DFT results

rSCAN predicts that hexagonal Hf6NiSb2 (P-62m, No. 189) (-1% isotropic strain within the (0001) plane) has an electronic density of states near the Fermi level (within about 0.2 eV) of 0.563 states/eV per atom.
DFT-PBE gives Hf3N2 (R3m) an electronic density of states near the Fermi level (within about 0.2 eV) of 0.596 states/eV per atom.
DFT-PBE gives GeSi2N4 (Cc) (-2.4% uniaxial strain along [010], other dimensions held) a mean nearest-neighbour (NN) spacing of 1.750 Å, a min. Si–1NN distance of 1.720 Å and a maximum distance from Si to its first-shell neighbors of 1.779 Å.
HSE06@PBE predicts that a sheet of GaTe (+4% uniaxial strain in its plane, at right angles to a shortest lattice vector, other dimensions held) has a theoretical band gap Eg of 2.27 eV.
DFT-r2SCAN predicts that trigonal Ni2NBr (P3m1, No. 156) has an electronic density of states near the Fermi level (within about 0.2 eV) of 0.965 states/eV per atom and an average band velocity magnitude at EF of 2.338 10⁵ m/s.
DFT-PBEsol gives a 2D sheet of MgCl2 (same cell size and shape as MgBr2) a theoretical smallest valence-to-conduction band gap at the same k-point of 5.623 eV.
DFT-PBE gives rhombohedral ScIn2GaO6 (R3, No. 146) (-2.4% isotropic strain within the (0001) plane) a lattice strain perpendicular to the (0001) planes of 2.244 %.
DFT-PBEsol gives orthorhombic Nb2CN (Cmmm, No. 65) (P4/mmm-type ordering) an electronic density of states near the Fermi level (within about 0.4 eV) of 0.417 states/eV per atom and an energy relative to the ordered Amm2 structure of 3.985 meV/atom.
Measurements on unstrained BiOBr (P4/nmm) find a band gap of 2.75 eV (indirect). GW (G0W0@LDA) predicts that tetragonal BiOBr (P4/nmm) (+1.5% uniaxial strain along [100]) has a theoretical band gap Eg of 3.18 eV.
DFT-PBEsol predicts that monoclinic RhPt3O8 (P2/m, No. 10) (remark: doubtful) has an electronic density of states near the Fermi level (within about 0.4 eV) of 0.364 states/eV per atom and a degree of spin polarisation around EF of -13.18 %.
As measured, NaO (P-62m) has a volume of 12.40 Å³/atom (diffraction). DFT-PBE gives hexagonal NaO (P-62m, No. 189) (remark: doubtful: the cell isn't fully relaxed) a volume of 13.1 A^3/atom.
DFT-PBEsol predicts that trigonal Ga2NP (P3m1, No. 156) ((0001) biaxial strain, ε∥ = -1.5%, ε⊥ = 0) has a mean nearest-neighbour (NN) spacing of 2.048 Å, a min. N–1NN distance of 1.946 Å and a maximum distance from N to its first-shell neighbors of 2.064 Å.
DFT-r2SCAN gives monoclinic Ca3MgCrO6 (C2/c, No. 15) a maximum spin magnetic moment on a single atom of 1.970 μ_B.
PW91 predicts that tetragonal Be2RuPt (P4/mmm, No. 123) (remark: without LO-TO splitting) has a maximum zone-center phonon frequency (no LO-TO splitting) of 471 cm⁻¹.
Experiment gives ScAlO3 (perovskite, Pnma) a density of 4.28 g/cm³. DFT-PBEsol predicts that monoclinic ScAlO3 (Cm, No. 8) has a unit-cell parameter a of 12.52 Å, a b of 3.110 Å, a lattice parameter c of 5.913 Å, a crystallographic density Dx of 3.582 g/cm³, a mean nearest-neighbour (NN) spacing of 1.866 Å and a β angle of the conventional unit cell of 104.9 °.
MACE-MPA-0 (machine-learned potential) gives tetragonal WTeO6 (P4/mmm, No. 123) (remark: without LO-TO splitting) a maximum zone-center phonon frequency (no LO-TO splitting) of 798 cm⁻¹.